First-principles data

Task: estimate the r2SCAN result for Al$_{4}$GeO$_{8}$ (space group C2/m).
Answer: volume 9.9 Å³ per atom

Q: What does PBEsol give for ordered Sr$_{0.5}$Ca$_{0.5}$Rh$_{2}$Sn$_{2}$ (space group Cmmm)?
A: The volume is 21.7 Å³ per atom.

Q: What does PBEsol give for VNbN2 (space group Pmm2)?
A: The volume is 9.5 Å³ per atom.

Q: What does MACE-MPA-0 (machine-learned potential) give for W$_{2}$RhCo (space group I4/mmm)?
A: The volume is 14.0 Å³ per atom.

Task: estimate the PBEsol result for Y$_{2}$PtAg (space group Amm2).
Answer: volume 22.5 Å³ per atom

Q: What does MS0 give for MnFePtAl (space group F$\bar{4}$3m)?
A: The volume is 12.9 Å³ per atom.

Task: estimate the PBEsol result for ordered CdS$_{0.25}$Se$_{0.25}$Te$_{0.5}$ (space group P3m1).
Answer: volume 30.1 Å³ per atom

Q: What does MACE-MPA-0 (machine-learned potential) give for SnZrPb$_{2}$O$_{7}$ (space group C2)?
A: The volume is 14.7 Å³ per atom.

When unstrained V3Au (Pm-3m) is measured, the volume is 15.57 Å³/atom (diffraction).
Task: estimate the HSE06 result for A15 V$_{3}$Au (ε$_{biax}$ = -2.4% in the (001) plane).
Answer: volume 13.5 Å³ per atom

Task: estimate the r2SCAN result for ordered Zr$_{0.5}$Ti$_{0.5}$N (space group P4/mmm).
Answer: volume 10.9 Å³ per atom

Q: What does r2SCAN give for Sc2Hf2BiSb (space group I4mm)?
A: The volume is 23.3 Å³ per atom.

Q: What does AM05 give for WNbMoAl (space group P4mm)?
A: The volume is 15.8 Å³ per atom.

Q: What does r2SCAN+D3(BJ) give for AlPSe$_{3}$ (space group C2/m)?
A: The volume is 25.6 Å³ per atom.

Task: estimate the LDA result for TiMo$_{3}$ (space group P4/mmm).
Answer: volume 14.9 Å³ per atom

Task: estimate the r2SCAN result for Rh3IrAl4 (space group P4/mmm).
Answer: volume 13.3 Å³ per atom

Q: What does r2SCAN give for La2ZnHg5Si2 (space group Amm2)?
A: The volume is 22.8 Å³ per atom.

Task: estimate the r2SCAN result for AlBN$_{2}$ (space group P3m1) (10 GPa).
Answer: volume 7.9 Å³ per atom

Q: What does HISS give for Ti$_{2}$VSi$_{3}$ (space group Amm2) (8 GPa)?
A: The volume is 13.0 Å³ per atom.

Task: estimate the r2SCAN result for Cu2Sc2STe3 (space group C2) (+0.5% biaxial strain in the (100) plane).
Answer: volume 23.5 Å³ per atom

Q: What does r2SCAN give for VCr$_{2}$ (space group C2/m)?
A: The volume is 11.9 Å³ per atom.

Task: estimate the HSE06 result for W$_{2}$SO$_{5}$ (space group P4mm) (ε$_{biax}$ = +1.5% in the (110) plane).
Answer: volume 19.8 Å³ per atom

Q: What does SevenNet-0 (machine-learned potential) give for HfPt$_{2}$ (space group Cmcm)?
A: The volume is 17.2 Å³ per atom.

Task: estimate the AM05 result for AlB$_{3}$P$_{4}$ (space group Cm) (ε$_{biax}$ = +1.6% in the (010) plane).
Answer: volume 14.1 Å³ per atom

Experimentally, unstrained LuAuGe (P63mc) has a volume of 19.68 Å³/atom (diffraction).
Q: What does r2SCAN give for LuAuGe (space group P6$_{3}$mc) (-1% axial strain in the [1$\bar{1}$00] direction)?
A: The volume is 19.9 Å³ per atom.

Task: estimate the PBEsol result for MnCo$_{3}$B$_{2}$ (space group Fmm2).
Answer: volume 8.6 Å³ per atom

Q: What does SCAN give for ordered MgS$_{0.5}$Se$_{0.25}$Te$_{0.25}$ (space group Amm2)?
A: The volume is 25.8 Å³ per atom.

Task: estimate the PET-OMat-S (machine-learned potential) result for ordered AlP$_{0.25}$As$_{0.5}$Sb$_{0.25}$ (space group R3m).
Answer: volume 24.4 Å³ per atom

Q: What does r2SCAN+SOC give for Hf$_{2}$AlSi$_{2}$ (space group Immm) (ε$_{biax}$ = +0.8% in the (010) plane)?
A: The volume is 16.7 Å³ per atom.

Q: What does PBEsol give for Ba$_{2}$Sr$_{2}$P$_{2}$O (space group I4/mmm) (ε$_{biax}$ = -1% in the (001) plane)?
A: The volume is 27.1 Å³ per atom.

Q: What does SevenNet-l3i5 (machine-learned potential) give for Hf$_{4}$CoAg (space group P4/mmm)?
A: The volume is 19.1 Å³ per atom.

Q: What does r2SCAN give for ordered Sr$_{1.5}$Ca$_{0.5}$Pt$_{2}$Ga (space group C2)?
A: The volume is 23.1 Å³ per atom.

Q: What does HSE06 give for Y$_{2}$PdGa (space group Amm2)?
A: The volume is 23.2 Å³ per atom.